According to HSE06+D3, montroydite (HgO) (Pnma) (+1% biaxial strain in the (001) plane) has a longest Hg bond length in the first coordination shell of 2.031 Å and an out-of-plane strain ε_⊥ for the (001) orientation of -0.948 %.
At the QSGW level, magnesium metastannate (No. 11) (constrained to the MgGeO3 lattice) shows a computed band gap of 4.96 eV. In experiments on MgSnO3 (phase not stated), the optical gap is 3.38 eV (film, direct allowed, spray-deposited from 1:1 Mg:Sn solution, annealed at 500 C, Tauc plot).
According to rev-vdW-DF2, gallium monosulfide (No. 160) (biaxially strained by -1.5% in the (0001) plane) has a mean atomic volume of 21.2 A^3/atom. Experiment gives unstrained GaS (P63/mmc) a volume of 21.57 Å³/atom (diffraction).
According to r2SCAN, CsRb2TaSe4 (No. 121) has a m_h* (harmonic average over directions) of 1.321 mₑ.
At the rMS-RPBEl level, TiMoZn4 (No. 216) shows a density of states within about 0.2 eV of the Fermi energy of 0.485 states/eV per atom.
According to r2SCAN, wurtzite boron monophosphide has a mean atomic volume of 11.7 A^3/atom. Experiment gives BP (F-43m) a volume of 11.77 Å³/atom (diffraction).
At the HSE06 level, RuGa2 (No. 70) (P = 3 GPa) shows a computed lowest direct band-gap energy E_dir of 1.547 eV.
According to r2SCAN, HfTaF6 (No. 225) (constrained to the HfVF6 lattice) (remark: doubtful: a missing or small moment may come from starting with too little spin, or none) has a density of states within about 0.2 eV of the Fermi energy of 0.984 states/eV per atom.
At the SCAN+rVV10 level, IrRh2Te3S6 (No. 12) (remark: doubtful: it includes the strain energy of another functional's geometry) shows an E_f of -0.38 eV/atom.
At the r2SCAN level, BaMg2O3 (Immm) (-1.5% biaxial strain in the (010) plane) shows an E_strain of 4.353 meV atom⁻¹ and a direction-averaged in-plane stress σ_ip (positive for tension) of -3.407 GPa.
According to HSE12, YZrB4 (No. 191) (remark: without LO-TO splitting) has an ω_max(Γ) of 775 1/cm.
At the r2SCAN level, K2HgSiSe4 (No. 121) ([001] axis strained uniaxially by -1.2%) shows a static dielectric constant κ of 10.6.